Simulation summary

As measured, BeS (F-43m) has a band gap of 5.5 eV. Calculations on B3 beryllium sulfide with PBEsol+SOC yield a calculated band gap Eg of 2.88 eV. Measurements on SnO2 (P42/mnm) at ambient pressure find a volume of 11.92 Å³/atom (diffraction). With DFT (PBE), we obtain for trigonal tin dioxide (P3221) (P = 8 GPa) a V/N of 13.3 Å3/atom.